Compound; Symmetry; Case; experiment; Method; Remark; Calculated minimum direct energy gap [eV]
W2SSe3; P2/m; -1% biaxial strain in the (001) plane; -; HSE06@PBE; -; 1.538
YBr3; Pm-3m; -; -; r2SCAN; -; 4.133
CdZnW2O8; P2; -1.5% uniaxial strain along [010]; -; LDA; -; 2.884
SnAl₂CdO₆; P3̄m1, #164; (0001) in-plane biaxial strain of -0.75%; -; PBE0; -; 1.218
Mg3Zn2O5; R-3m; -; -; PBE; -; 2.259
double perovskite InNaRb₂F₆; -; -; -; optB88-vdW; -; 5.601
ordered W₀.₇₅Mo₀.₂₅Se₂; P6̄m2, #187; uniaxial [11̄00] strain of -0.75%; -; GFN1-xTB (tight binding); -; 1.335
Al₃Ga₃AsP₅; P1, #1; under 1.5 GPa pressure; -; HSE06@PBE; -; 2.287
Al₂GaSc₃N₆; Amm2, #38; -; -; r2SCAN; -; 2.152
Pb2ScTaO6; P4/mmm; -; -; PBE; -; 2.108
ordered Mg₀.₅Zn₀.₅Se; P3m1, #156; -; -; LDA; -; 1.667
ScHO2; P63/mmc; -; -; r²SCAN+D3(BJ); -; 4.655
Zr₂SrPbO₆; P4/mmm, #123; -; -; mBJ; -; 4.080
ordered Ga₀.₅Al₀.₅P₀.₇₅As₀.₂₅; Amm2, #38; uniaxial [010] strain of +1.2%; -; HSE06@PBE; -; 2.178
ordered SnS₁.₅Te₀.₅; C2, #5; under 0.5 GPa pressure; -; GLLB-SC; -; 2.624
ordered Ga₀.₅Al₀.₅As₀.₅Sb₀.₅; R3m, #160; uniaxial [0001] strain of +1%; -; PBE; -; 0.170
InGa₂N₃; Immm, #71; -; -; PBEsol; -; 0.192
AlBN₂; Pmm2, #25; under 3 GPa pressure; -; GLLB-SC; -; 4.636
ordered Al₀.₆In₀.₄As₀.₆Sb₀.₄; Cm, #8; -; -; HSE06@PBE; -; 1.292
AgLi₇O₄; P4̄3m, #215; using the NaLi₇O₄ cell parameters; -; PBEsol; -; 2.649
HfSi₅N₈; Pm, #6; -; -; HSE06; -; 4.364
ordered Sn₀.₂₅Ge₀.₂₅Si₀.₅O₂; Pmmm, #47; -; -; PBE; -; 2.362
In₆Se₇; P2₁/m, #11; (001) in-plane biaxial strain of +1.6%; unstrained In6Se7 (P21/m): smallest direct gap = 0.77 eV (300 K, microthermoreflectance); r²SCANh; doubtful; 0.768
bismuth monobromide; C2/m, #12; -; -; LDA; -; 0.324
ordered Zn₀.₅Hg₀.₅S₀.₅Se₀.₅; R3m, #160; +2% axial strain along [112̄0] at fixed cross-section; -; PBEsol; doubtful: the gap is so narrow that the bands may be crossed or inverted; 0.107
Ga3P2As; P3m1; +1.8% shear strain between [1-100] and [0001]; -; HSE06@PBE; -; 2.077
YSc2InN4; P2/m; -0.5% uniaxial strain along [001]; -; PBEsol; -; 0.746
La2ScAlO6; C2/m; -; -; LDA; -; 4.053
cubic perovskite barium titanate; -; (001)-plane biaxial strain: -2.4%, cell clamped out of plane; unstrained BaTiO3 (Pm-3m): band gap = 3.41 eV (thermal gap from high-temperature equilibrium conductivity (above 600 C), conductivity minimum vs PO2); LDA; -; 1.861
ordered AlSb₀.₅As₀.₅; P4̄m2, #115; -; -; TASK; -; 1.737
barium hafnium sulfide; P6₃/mmc, #194; -; -; PBE; -; 0.193
ordered Ge₀.₈₇₅Si₀.₁₂₅; Amm2, #38; sheared by +4.5% between the [001] and [100] axes; -; r2SCAN; doubtful: the gap is so narrow that the bands may be crossed or inverted; 0.298